With r2SCAN, we obtain for scheelite yttrium niobate a volume per atom of 12 Å³ per atom. When YNbO4 (C2/c) is measured, the volume is 12.22 Å³/atom (diffraction).
Calculations on Cd replacing Zn (Cd$_\text{Zn}$) in ilmenite-type zinc metatitanate (substitution level 1/8) with PBEsol yield a substitutional energy of 0.9 eV.
With HSE06, we obtain for the (0001) surface of VRh3 (space group P63/mmc) (6.4 Å film) a calculated band gap of 0.0 eV.
Calculations on the neutral S vacancy (V$_\text{S}$) (site 4 of 4) in Ga$_3$In$_3$S$_8$ (space group #44) (28-atom cell, chemical potentials of the pure elements) with PBEsol+D3(BJ) (remark: doubtful: it includes the strain energy of another functional's geometry) yield a ΔE$_f$ of 2.2 eV.
With vdW-DF2, we obtain for As substituting for Te in HfTaSe3Te (space group P3m1) (1 in 4) (remark: doubtful: it includes the strain energy of another functional's geometry) a substitutional energy of 0.0 eV.
With mBEEF, we obtain for a CaAs$_2$(001) slab (space group #62) (slab thickness = 10.4 Å) (remark: doubtful: it includes the strain energy of another functional's geometry) a surface energy per unit area of 0.7 J/m^2.
With HSE06, we obtain for a neutral Sc vacancy (14-fold site) in Sc3PdAg2 (space group P4/mmm) (24-atom cell) a density of states within about 0.4 eV of the Fermi energy of 0.616 states/eV per atom.
With rVV10, we obtain for the neutral Se vacancy (V$_\text{Se}$) (site 1 of 2) in Pt$_2$S$_2$SeTe (space group #8) (36-atom cell, chemical potentials of the pure elements) a ΔE$_f$ of 1.7 eV.